Simulation summary

Within GGA-PBEsol, CaZn7O8 (P3m1) is found to have a computed widest gap near the Fermi level of 1.017 eV and a computed gap between filled and empty levels of 1.017 eV.

The Te_P defect (site 1 of 2) in In2NP (#156) (1 out of 8) was studied in r²SCAN+SOC (remark: doubtful: it includes the strain energy of another functional's geometry), where its substitution energy equals 0.54 eV.

The Si_Ni× defect in V2CoNiSi2 (#166) (pure-element reservoirs, 24-atom supercell) was studied in r2SCAN meta-GGA, where its formation energy equals 0.08 eV.

The V_O× defect in Y2LuAlO6 (#148) (pure-element reservoirs, 30-atom supercell) was studied in SevenNet-l3i5 (machine-learned potential), where its formation energy equals 7.03 eV.

Sr5Ca (P-62m) was studied in PET-OMAD-S (machine-learned potential), where its volume equals 50.0 Å³ per atom.

Within GGA-PBEsol, a (101) film of TaAu (roughly 12 Å in thickness, a {111} face of the cubic parent, outermost tantalum substituted with zirconium) is found to have a work function of 4.24 eV.

Within DFT-LDA, SnGeSeTe (#160) is found to have a computed smallest direct gap of 0.431 eV.

La2RuZn3 (R-3m) was studied in BEEF-vdW, where its density of states within about 0.4 eV of the Fermi level equals 0.807 states/eV per atom.

Within r²SCAN+D3(BJ)-ATM, a (110)-oriented Rb2TaF2Br4 surface (#12) (17.8-Å-thick slab) (remark: doubtful: it includes the strain energy of another functional's geometry) is found to have a surface energy of 0.13 J/m².

a (100)-oriented La4HfAs5 surface (#79) (9.4-Å-thick slab) was studied in HSE06 hybrid DFT (remark: doubtful: it includes the strain energy of another functional's geometry), where its surface energy equals 0.92 J/m².

Within DFT-LDA, Sn2Ge5C (#1) is found to have a volume of 21.9 Å³ per atom.

Within DFT-LDA, sodium hydrogen difluoride (NaHF2) (#58) is found to have an electron effective mass of 0.59 electron masses.

Within HSE06 hybrid DFT, the (100) surface of WP2 (Cmc21) (9.5 Å film) is found to have a computed band gap of 0.00 eV. When bulk WP2 (Cmc21) is measured, the band gap is 0 eV (a metal, no gap).

Within HISS, a neutral Cd-on-Hg antisite (site 3 of 3) in CdHg3Te4 (R3m) (32-atom cell) is found to have a computed widest gap near the Fermi level of 0.571 eV and a computed gap between filled and empty levels of 0.571 eV.

Within PET-OMat-S (machine-learned potential), a neutral Sn-on-In antisite (next to 2 In and 10 Sn) in In3Sn5 (Pmmm) (32-atom cell, Sn-rich) (remark: doubtful: it relaxed to a cell whose proportions differ from the given one's by over 8%) is found to have a formation energy of 0.13 eV.

Within PET-OMat-S (machine-learned potential), HfZrCoSi2 (#12) is found to have a formation energy of -0.88 eV per atom.

Sc4Sb3Se (#25) was studied in GGA-PBEsol, where its density of states within about 0.4 eV of the Fermi level equals 0.401 states/eV per atom.

Within HSE06 hybrid DFT, YBiO4 (C2/c) is found to have a computed smallest direct gap of 2.562 eV.

Ag2Zn2AlGaSe6 (P1) was studied in PET-OMAD-S (machine-learned potential), where its formation energy equals -0.53 eV per atom.

Within GGA-PBEsol, CsKRb2Ca4As4 (#107) is found to have an extinction coefficient at 193 nm of 1.226 and a long-wavelength refractive index (mean over directions) of 2.466.

Ba2As5P (#8) was studied in HSE06 hybrid DFT, where its bulk modulus equals 39 GPa.

The (101) surface of CuAl2Se4 (I-42m) (4.8 Å film) was studied in r2SCAN meta-GGA, where its computed band gap equals 0.00 eV.

a (110)-oriented Fe2Ir surface (#12) (7.9-Å-thick slab) was studied in HSE06 hybrid DFT, where its density of states within about 0.2 eV of the Fermi level equals 0.428 states/eV per atom, its spin polarisation near the Fermi level equals -29.47 % and its largest spin moment on one atom equals 3.482 μB.

Within r2SCAN meta-GGA, a (11-20)-oriented MgCdZn2Te4 surface (#160) (6.6-Å-thick slab) is found to have an ionization energy of 5.59 eV.

Within PET-OMAD-S (machine-learned potential), La substituting for Ca (next to 8 Ge and 4 Pt) in Ca2PtGe3 (P6/mmm) (1 in 8) is found to have a substitution energy of -0.76 eV.

The Ta_Mo defect (next to 4 S and 2 Se) in MoVS3Se (#1) (1 out of 4) was studied in r²SCAN+D3(BJ), where its substitution energy equals -0.69 eV.

The V_Ca× defect (4-fold site) in Ca5Sn3H (#69) (pure-element reservoirs, 36-atom supercell) was studied in PET-OMAD-S (machine-learned potential), where its formation energy equals 2.63 eV.

A neutral Te-on-Se antisite (site 7 of 7) in Ga7AlTeSe7 (P3m1) (48-atom cell, from the pure elements) was studied in DFT-LDA (remark: doubtful: it includes the strain energy of another functional's geometry), where its formation energy equals 0.58 eV.

Within DFT-LDA, CuSn2GaO4 (#12) (remark: doubtful: it includes the strain energy of another functional's geometry) is found to have a formation energy of -1.52 eV per atom.

Within WC, the Ca_Ru defect in C54 RuAl2 (1 out of 8) (remark: doubtful) is found to have a net spin moment of the cell of 0.000 μB.

The Co_Zr defect in cubic perovskite barium zirconate (1 out of 8) was studied in DFT-LDA (remark: doubtful), where its net spin moment of the cell equals 1 μB and its largest spin moment on one atom equals 0.736 μB.

The I_S defect in Ga2S2Te (#109) (1 out of 16) was studied in GGA-PBEsol, where its computed widest gap near the Fermi level equals 1.668 eV and its computed gap between filled and empty levels equals 0.000 eV.